DFT results

CrCo2 (space group I4/mmm) | GGA-PBEsol | volume 10.3 Å³/atom
TiGeO4 (space group P-421m), -1.5% biaxial strain in the (001) plane | CHGNet 0.3.0+D3(BJ) (machine-learned potential) | volume 9.9 Å³/atom
Hf4CP4 (space group I4/mmm), (001)-plane biaxial strain: -2.4% | GGA-PBE | volume 23.3 Å³/atom
W2VS4Se2 (space group Cm) | PBE+D3(BJ) | volume 17.9 Å³/atom
ZnN2O6 (space group Pa-3), -3% biaxial strain in the (110) plane | SevenNet-0 (machine-learned potential) | volume 12.0 Å³/atom
LiBiV2O7 (space group C2), +1.6% axial strain in the [001] direction | GGA-PBEsol | volume 13.8 Å³/atom
Ga3PSb2 (space group Imm2) | r2SCAN+rVV10 | volume 25.4 Å³/atom
Sn5C7Si4 (space group P3m1) | MACE-MPA-0 (machine-learned potential) | volume 14.7 Å³/atom
HfTiO4 (space group I-4m2), -2.4% biaxial strain in the (001) plane | revPBE | volume 13.1 Å³/atom
orthorhombic LaInO3 (space group Pnma), +1.5% uniaxial strain along [010] | GGA-PBE | volume 14.6 Å³/atom; vs measured: unstrained LaInO3 (Pnma): volume 13.97 Å³/atom (295 K, diffraction)
In4PN3 (space group P-43m) | RPBE | volume 18.6 Å³/atom
In3GaPSb2As (space group Pmm2), -2% uniaxial strain along [001] | GGA-PBEsol | volume 28.9 Å³/atom